Crystal	Space group	Case	Theory	Result	experimental value
Th2N2Se	P-3m1	temperature: 300	Boltzmann equation in PET-MAD, on a structure that the potential relaxed and DFT didn't	mean lattice thermal conductivity at 300 K by the Boltzmann equation in a learned potential 10.23 W/(m K); lattice thermal conductivity in its best direction at 300 K by the Boltzmann equation in a learned potential 12.30 W/(m K); lattice thermal conductivity in its worst direction at 300 K by the Boltzmann equation in a learned potential 6.10 W/(m K); ratio of the best direction's lattice thermal conductivity to the worst's at 300 K by the Boltzmann equation in a learned potential 2.02; mean lattice thermal conductivity with one isotope of each element at 300 K by the Boltzmann equation in a learned potential 10.44 W/(m K); mean width of the phonons, as a share of their frequency, at 300 K by the Boltzmann equation in a learned potential 0.9 %	-
Ba2Rh2I	P63/mmc	-	r2SCAN	share of sunlight that a flat surface absorbs 61 %; plasmonic quality −ε1/ε2 at 633 nm 0.00; reflectance at 633 nm 42 %; transmittance of daylight through a film 10 nm thick 45 %; contrast of the reflectance between polarisations at 633 nm 23 points; mean ε2 of the transitions between bands from 800 to 2500 nm 8.5	-
HfRe2O9	P-4m2	-	HSE06, on the structure from r²SCAN	electronic permittivity in HSE06 2.93	-
Tl2NiMnO6	R3	-	HSE06	band gap by HSE06 1.80 eV	-
BaIn2PbBi	I-4m2	-	r2SCAN	calculated band gap 0.0 eV	-
ZrBeB	P-6m2	-	r2SCAN	formation energy -0.6 eV per atom	-
Ca2HgN	P-3m1	wavelength: 1550, thickness: 10	PBEsol, for the best-conducting or the mean polarisation	energy of the lowest plasmon for the best-conducting or the mean polarisation 2.19 eV; photon energy at which transitions between bands give an ε2 of 1 for the best-conducting or the mean polarisation 0.48 eV	-
Lu2TeS2	R-3m	-	r2SCAN	net magnetic moment 0.0 μB per atom	-
BaThTe4	P-1	-	r²SCAN+rVV10	formation energy -1.5 eV per atom	-
CaTl2Pb	P4/mmm	wavelength: 633, thickness: 10	PBEsol	least plasma energy over polarisations 7.32 eV; reflectance at 633 nm 81 %; plasmonic quality −ε1/ε2 at 633 nm 1.56; lightness L* 92; redness a* -1; yellowness b* 4	-
Nb3AuB4	P-6m2	-	linear response in PBEsol	electron-phonon coupling λ 0.61	-
Zr3Rh2IrBi3	P3m1	-	r²SCAN+rVV10, averaged at 300 K	mean hole mass 0.55 mₑ	-
Na5(HPO4)(PO4)	Cm	-	r²SCAN, of the electrons alone, at long wavelengths	refractive index 1.479; birefringence 0.025	-
Tl3HgF3	Cm	-	optB86b-vdW	volume 23 Å³ per atom	-
NaCa3Be2Si2S2	R-3m	-	r2SCAN	volume 21 Å³ per atom	-
Mo6IrSi	Pm-3	-	LDA	depth of absorption at 30.4 nm by TDDFT 5.2 nm; depth of absorption at 58.4 nm by TDDFT 6.1 nm; reflectance at 30.4 nm by TDDFT 5.3 %; reflectance at 58.4 nm by TDDFT 36.7 %	-
BaNi2Ge	Cmcm	-	r2SCAN	volume 21 Å³ per atom	-
sodium tetratellurite (Na2Te4O9)	P-1	-	r²SCAN's bands fitted to HSE06's (with spin-orbit coupling)	band gap of the bands used, in HSE06 with spin-orbit coupling 4.20 eV	-
CsAgHfS3	Cmcm	-	r²SCAN+rVV10	net magnetic moment 0.0 μB per atom	-
SrLaI4	C2/c	-	r²SCAN+rVV10	volume 39 Å³ per atom	volume 38.87 Å³/atom (diffraction)
chromatite (calcium chromate)	-	-	r2SCAN	Fröhlich coupling α of the electrons 3.24; binding of the electrons' large polaron 189.3 meV; Fröhlich coupling α of the holes 6.32; mean energy of the longitudinal polar phonons 56 meV; electronic permittivity behind the polarons 3.41; static permittivity behind the polarons 8.0	-
Ba2LaSbO6	C2/m	-	r2SCAN	formation energy -2.9 eV per atom	-
matlockite (lead fluorochloride)	-	-	r²SCAN+rVV10	lowest optical vibration 48 cm⁻¹; top vibration frequency 359 cm⁻¹	-
Mo2CH	I41/amd	-	PBEsol	logarithmic mean energy of the phonons that couple 25.9 meV; London penetration depth without defects 54 nm; coherence length without defects 30 nm; spread of the superconducting gap over the Fermi surface 43 %; product of λ and the phonons' mean square energy 1319 meV²	-